Simulation summary

hybrid DFT (HSE06) predicts that half-Heusler ScPtSb has a calculated band gap E$_g$ of 0.98 eV. DFT-PBEsol gives 4H-Cu in P63/mmc a DOS within ~0.2 eV of E$_F$ of 0.315 states/eV per atom and an average Fermi velocity of 10.15 10⁵ m/s. DFT-PBEsol gives spinel V$_3$O$_4$ (+2.4% biaxial strain in (001), no Poisson relaxation) a mean NN distance of 1.965 Å and a distance from V to its farthest first-shell neighbor of 2.051 Å. DFT-PBEsol gives Nb in Im-3m, #229 a DOS within ~0.2 eV of E$_F$ of 1.489 states/eV per atom, an average Fermi velocity of 5.702 10⁵ m/s, a direction-averaged Drude plasma frequency of 9.430 eV and a ρ × λ (directional average) of 3.827 10⁻¹⁶ Ω m². As measured, Nb (Im-3m) has a plasma energy of 7.91 eV (from infrared Drude fit, optical) and a product of resistivity and mean free path of 3.72 10⁻¹⁶ Ω m² (the material constant of Mayadas et al.). DFT (r2SCAN) predicts that Al$_2$PAs in P3m1, #156 ((0001) biaxial strain, ε = +2%) has a static dielectric constant ε$_0$ of 10.1. DFT-PBEsol gives PbSnO2S in P4/mmm (remark: doubtful) a DOS within ~0.2 eV of E$_F$ of 0.091 states/eV per atom. PBE+D3(BJ) predicts that tetradymite-type Sb$_2$SeTe$_2$ has an average volume per atom of 29.7 Å³ per atom. In experiments on it, the volume is 30.32 Å³/atom (302 K, diffraction). Tersoff (force field) gives GeSi$_3$ in P-4m2, #115 ((100) biaxial strain, ε = +2%) a strain-induced change in total energy of 9.635 meV per atom and an average in-plane stress (tensile positive) of 3.632 GPa. PET-MAD-S 1.6 (machine-learned potential) gives GaAl$_7$P$_8$ in Pm, #6 (+2% axial strain along [010] at fixed cross-section) a strain-induced change in total energy of 3.796 meV per atom and a uniaxial stress (tension positive) of 2.902 GPa. DFT (r2SCAN) predicts that BaFe2P2I2 in Immm (remark: doubtful: the cells may differ in a second way, such as a distortion that only some of them made, so their differences needn't come from the stated change) has a total magnetic moment per atom of 0.39 μ_B/atom. DFT (r2SCAN) gives CsH$_2$PO$_4$ in P2$_1$, #4 ((001) biaxial strain, ε = -2.4%) (remark: without LO-TO splitting) a maximum zone-center phonon frequency (no LO-TO splitting) of 2817 cm⁻¹. Measurements on unstrained CsH2PO4 (P21) find a highest zone-centre phonon of 2680 cm⁻¹ (80 K, Raman). HSE06+D3(BJ)-ATM predicts that CdZn$_3$S$_2$Se$_2$ in P3m1, #156 (under 2 GPa) has a calculated direct band gap of 1.820 eV.